{"formula": "gallium monoselenide", "case": "2D sheet, bilayer, 180° twist, Se above a hollow site", "xc": "PET-OMAD-S+D3(BJ) (machine-learned potential)", "bilayer binding energy [J m⁻²]": 0.478}
{"formula": "ZrHfPb2O6", "sg": "P4mm", "case": "superlattice with a 1 + 1 repeat", "xc": "DFT-PBEsol", "one-third of the trace of the high-frequency dielectric tensor": 6.166, "long-wavelength index of refraction (isotropic average)": 2.483, "refractive index difference n_e − n_o": -0.076}
{"formula": "Pt", "sg": "Fm-3m", "xc": "MS2", "average DOS within approximately ±0.4 eV of the Fermi level [states/eV per atom]": 1.452, "free-carrier plasma energy averaged over all directions [eV]": 9.026, "ρ_0λ averaged over transport directions [10⁻¹⁶ Ω m²]": 3.482, "expt.": "plasma energy = 5.15 eV (Drude fit by eye to infrared optical constants)"}
{"formula": "2H-CuAlO2", "sg": "P63/mmc", "xc": "DFT-PBEsol", "electron band mass [m_0]": 0.69}
{"formula": "SnSi3", "sg": "P3m1", "xc": "DFT-PBEsol", "atomic volume [A^3/atom]": 23.4}
{"formula": "magnesium diiodide", "case": "2D sheet, untwisted bilayer, I over a subsurface I site of the other layer", "xc": "PBE+D3(BJ)", "ionization potential (IP) [eV]": 6.32}
{"formula": "SnSb2Te4", "case": "2D sheet, two monolayers stacked with a 180° twist, tellurium above antimony", "xc": "DFT-PBE", "remark": "doubtful", "ionization potential (IP) [eV]": 4.69}
{"formula": "GeBi2SeTe3", "case": "2D sheet", "xc": "HSE03", "remark": "doubtful", "electron affinity (EA) [eV]": 4.05}
{"formula": "NaAgO", "sg": "P4/mmm", "case": "2 + 2 superlattice", "xc": "PBE+D3", "formation energy per atom [eV per atom]": -0.58}
{"formula": "RuOs", "sg": "P-3m1", "case": "2 + 2 superlattice", "xc": "DFT-PBEsol", "average DOS within approximately ±0.4 eV of the Fermi level [states/eV per atom]": 0.708, "free-carrier plasma energy averaged over all directions [eV]": 8.481, "basal-plane Drude plasma energy ħω_p [eV]": 8.192, "unscreened plasma frequency along c [eV]": 9.031, "ρ_0λ averaged over transport directions [10⁻¹⁶ Ω m²]": 5.087, "bulk resistivity × MFP, basal plane [10⁻¹⁶ Ω m²]": 5.594}
{"formula": "Sn2SSe", "sg": "R-3m", "xc": "DFT (LDA)", "atomic volume [A^3/atom]": 24.3}
{"formula": "Th2N2BrCl", "sg": "P2_1/m", "case": "superlattice with a 2 + 2 repeat", "xc": "DFT-PBEsol", "formation energy per atom [eV per atom]": -2.15}
{"formula": "IrGaRe6", "sg": "P4/nmm", "case": "superlattice with a 2 + 2 repeat", "xc": "DFT-r2SCAN", "calculated density [g/cm3]": 19.51, "⟨d_NN⟩ [Å]": 2.667, "a-axis length [Å]": 3.897, "lattice constant c [Å]": 15.45, "mean interatomic distance between iridium and its 12 nearest neighbouring atoms [Å]": 2.737, "mean interatomic distance between gallium and its 12 nearest neighbouring atoms [Å]": 2.763}
{"formula": "ZrSSe", "case": "2D sheet", "xc": "DFT-r2SCAN", "remark": "doubtful", "ionization potential (IP) [eV]": 6.04}
{"formula": "indium(II) sulfide", "case": "2D sheet", "xc": "HSE06@PBE", "electron affinity (EA) [eV]": 4.23}
{"formula": "MoWS4", "sg": "P-6m2", "xc": "GFN1-xTB (tight binding)", "remark": "doubtful: it relaxed to a cell whose proportions differ from the given one's by over 8%", "atomic volume [A^3/atom]": 17.3}